PET-OMAD-S (machine-learned potential) run on HfS2, sheet (remark: without LO-TO splitting) finished: maximum zone-center phonon frequency (no LO-TO splitting) = 316 cm-1
DFT-PBEsol run on CuAu-I-type Ga2AsSb, -1.2% (001) biaxial strain (remark: without LO-TO splitting) finished: maximum zone-center phonon frequency (no LO-TO splitting) = 248 cm-1
DFT-PBEsol run on YGa2N3 (Immm) (remark: without LO-TO splitting) finished: maximum zone-center phonon frequency (no LO-TO splitting) = 594 cm-1
SevenNet-l3i5 (machine-learned potential) run on cubic BaTiO3 (Pm-3m), uniaxial [110] strain of -1.6% (remark: without LO-TO splitting) finished: maximum zone-center phonon frequency (no LO-TO splitting) = 470 cm-1; vs experiment: unstrained BaTiO3 (P4mm): highest zone-centre phonon 519 cm⁻¹ (polycrystal, Raman)
MACE-MPA-0 (machine-learned potential) run on BeMnN2 (P63/mmc) (remark: without LO-TO splitting) finished: maximum zone-center phonon frequency (no LO-TO splitting) = 638 cm-1
DFT-r2SCAN run on Cu2S (P4_32_12), uniaxial [110] strain of -0.5% (remark: without LO-TO splitting) finished: maximum zone-center phonon frequency (no LO-TO splitting) = 325 cm-1
DFT-r2SCAN run on Ga4PAs2Sb (P3m1) (remark: without LO-TO splitting) finished: maximum zone-center phonon frequency (no LO-TO splitting) = 353 cm-1
MACE-MPA-0 (machine-learned potential) run on 4H-SiC, uniaxial [1-100] strain of +1.6% (remark: without LO-TO splitting) finished: maximum zone-center phonon frequency (no LO-TO splitting) = 873 cm-1; vs experiment: unstrained SiC (3-layer polytype, F-43m): highest zone-centre phonon 795 cm⁻¹ (Raman)
SevenNet-0 (machine-learned potential) run on KLaZr2O6 (Pmm2) (remark: without LO-TO splitting) finished: maximum zone-center phonon frequency (no LO-TO splitting) = 728 cm-1
DFT (LDA) run on WSeTe (P-3m1), +2% (0001) biaxial strain (remark: without LO-TO splitting) finished: maximum zone-center phonon frequency (no LO-TO splitting) = 279 cm-1
SevenNet-l3i5 (machine-learned potential) run on NiTi2 (Fm-3m) (remark: without LO-TO splitting) finished: maximum zone-center phonon frequency (no LO-TO splitting) = 207 cm-1
DFT-r2SCAN run on antifluorite Li2Te (Fm-3m), at p = 2 GPa (remark: without LO-TO splitting) finished: maximum zone-center phonon frequency (no LO-TO splitting) = 329 cm-1
PET-OMAD-S (machine-learned potential) run on ZrTiN2 (P-6m2) (remark: without LO-TO splitting) finished: maximum zone-center phonon frequency (no LO-TO splitting) = 672 cm-1
CHGNet 0.3.0 (machine-learned potential) run on Eu2STe (P4/mmm) (remark: without LO-TO splitting) finished: maximum zone-center phonon frequency (no LO-TO splitting) = 147 cm-1
SevenNet-l3i5 (machine-learned potential) run on SnTiSi2O8 (I-4m2) (remark: without LO-TO splitting) finished: maximum zone-center phonon frequency (no LO-TO splitting) = 1006 cm-1
vdW-DF-cx run on 1T-PtSe2 (remark: without LO-TO splitting) finished: maximum zone-center phonon frequency (no LO-TO splitting) = 222 cm-1
GFN1-xTB (tight binding) run on PbSi4C3Ge2 (I-4m2) (remark: without LO-TO splitting) finished: maximum zone-center phonon frequency (no LO-TO splitting) = 561 cm-1
PET-OMat-S (machine-learned potential) run on NiIn2 (P-3m1) (remark: without LO-TO splitting) finished: maximum zone-center phonon frequency (no LO-TO splitting) = 201 cm-1
DFT-PBEsol run on Ba2ZrSnO6 (P4/mmm), +1.5% biaxial strain in the (100) plane (remark: without LO-TO splitting) finished: maximum zone-center phonon frequency (no LO-TO splitting) = 655 cm-1
SevenNet-0 (machine-learned potential) run on AgTlI2 (I4/mcm) (remark: without LO-TO splitting) finished: maximum zone-center phonon frequency (no LO-TO splitting) = 105 cm-1
DFT-PBE run on CdAs2O6 (P-31m) (remark: without LO-TO splitting) finished: maximum zone-center phonon frequency (no LO-TO splitting) = 701 cm-1
PET-MAD-S 1.6 (machine-learned potential) run on Ge5SiN8 (F-43m) (remark: without LO-TO splitting) finished: maximum zone-center phonon frequency (no LO-TO splitting) = 882 cm-1
DFT-PBE run on BiSbSe3, nanosheet (remark: without LO-TO splitting) finished: maximum zone-center phonon frequency (no LO-TO splitting) = 195 cm-1
DFT-PBEsol run on CuAu-ordered InGaP2 (P-4m2) (remark: without LO-TO splitting) finished: maximum zone-center phonon frequency (no LO-TO splitting) = 337 cm-1; vs experiment: InGaP2 (alloy, F-43m): highest zone-centre phonon 372 cm⁻¹ (infrared transmission)
DFT (LDA) run on GeSi5 (P3m1), +2.25% (0001) biaxial strain (remark: without LO-TO splitting) finished: maximum zone-center phonon frequency (no LO-TO splitting) = 491 cm-1
DFT-PBEsol run on InAlN2 (P-6m2), on the lattice of GaAlN2 (remark: without LO-TO splitting) finished: maximum zone-center phonon frequency (no LO-TO splitting) = 902 cm-1
PET-OMat-S (machine-learned potential) run on CoPtGeSi (P2_1) (remark: without LO-TO splitting) finished: maximum zone-center phonon frequency (no LO-TO splitting) = 375 cm-1
GFN1-xTB (tight binding) run on B4N3As (P-6m2), on the lattice of B4N3P (remark: doubtful: it relaxed to a cell whose proportions differ from the given one's by over 8%; without LO-TO splitting) finished: maximum zone-center phonon frequency (no LO-TO splitting) = 2131 cm-1
DFT-PBEsol run on ScTaC2 (R-3m), +1.6% biaxial strain in the (0001) plane, other dimensions held (remark: without LO-TO splitting) finished: maximum zone-center phonon frequency (no LO-TO splitting) = 691 cm-1
DFT-PBEsol run on In6As5Sb (P3m1) (remark: without LO-TO splitting) finished: maximum zone-center phonon frequency (no LO-TO splitting) = 222 cm-1
rigid-ion Morse (force field) run on TiSiO4 (C2) (remark: without LO-TO splitting) finished: maximum zone-center phonon frequency (no LO-TO splitting) = 1031 cm-1
CHGNet 0.3.0 (machine-learned potential) run on rhombohedral Al4C3 (R-3m), +1.5% biaxial strain in the (0001) plane (remark: without LO-TO splitting) finished: maximum zone-center phonon frequency (no LO-TO splitting) = 733 cm-1; vs experiment: Al4C3 (R-3m): highest zone-centre phonon 864 cm⁻¹ (the highest of six Raman-active modes, at room temperature, by Raman spectroscopy, on a powder)